Simulation summary

hexagonal ThRu3B2 [P6/mmm], neutral Ru vacancy, supercell size: 36 atoms, reference: pure elements by r2SCAN => formation enthalpy 2.38 eV
trigonal CaMg2Bi2 [P-3m1], Mg-site In, 1 in every 12 substituted by PBE+D3 (remark: doubtful: it includes the strain energy of another functional's geometry) => substitution energy E_sub 1.03 eV
cubic Ge7C [P-43m] by r2SCAN => empirical Vickers hardness estimate 9.154 GPa, longitudinal sound velocity vl (polycrystalline) 5.503 km s⁻¹, transverse elastic wave velocity in the polycrystal 3.330 km s⁻¹, ΘD (elastic) 405.3 K
α-Si3N4, N-site C (site 3 of 4), 1 in every 16 substituted by r2SCAN => total magnetization of the cell 1 μ_B, largest atomic spin magnetic moment 0.407 μ_B
monoclinic ZnGeN2 [P21/c], (010)-oriented surface, 6.4 Å thick by PBEsol => EA 4.29 eV
Si2CGe [P-4m2], N substituting for C, 1 in 8 by PBEsol => N(E) within ~0.4 eV of EF 0.193 states/eV per atom
TiSnSe4 [P-3m1] by LDA => elastic tensor component C33 40.06 GPa, elastic tensor component C44 10.22 GPa, isotropic Poisson ratio (VRH) 0.269
GaAlSb2 [P3m1], (11-20) surface, 11.0 Å film by PET-OMat-S (machine-learned potential) => surface formation energy 0.44 J/m²
orthorhombic PdNiSi2 [Pmc21], (010)-oriented surface, 5.9 Å thick by PBE => mean nearest-neighbor separation 2.354 Å, extent of the slab's atomic coordinates along the surface normal 4.805 Å, minimum nearest-neighbour distance 2.320 Å
ZrO2, (101) surface slab, roughly 15 Å in thickness, outermost O sites occupied by Se by r2SCAN+D3(BJ) => calculated smallest direct gap 1.641 eV
rhombohedral GaAlO3 [R-3], (11-20)-oriented surface, 4.9 Å thick by PBE => mean nearest-neighbor separation 1.846 Å, extent of the slab's atomic coordinates along the surface normal 4.257 Å, minimum nearest-neighbour distance 1.765 Å
GaAs, (110) surface slab, thickness: approx. 8 Å by revPBE => EA 3.59 eV
Hf2Au, (110) surface slab, thickness: approx. 9 Å by PBEsol => E_vac − EF 3.96 eV
tetragonal ordered RuGe0.5Si0.5 [P4/mmm], (110)-oriented surface, 8.3 Å thick by r2SCAN => E_vac − EF 4.82 eV
rhombohedral Sb, (10-11)-oriented surface, 14.4 Å thick by PBE+D3(BJ) => E_vac − EF 4.43 eV; vs experimental value: Sb (R-3m): work function = 4.7 eV
orthorhombic GeSe, 2D form, 1-layer by rev-vdW-DF2 => EA 3.54 eV; vs experimental value: GeSe (Pnma): electron affinity = 4.27 eV (ionisation energy less the band gap)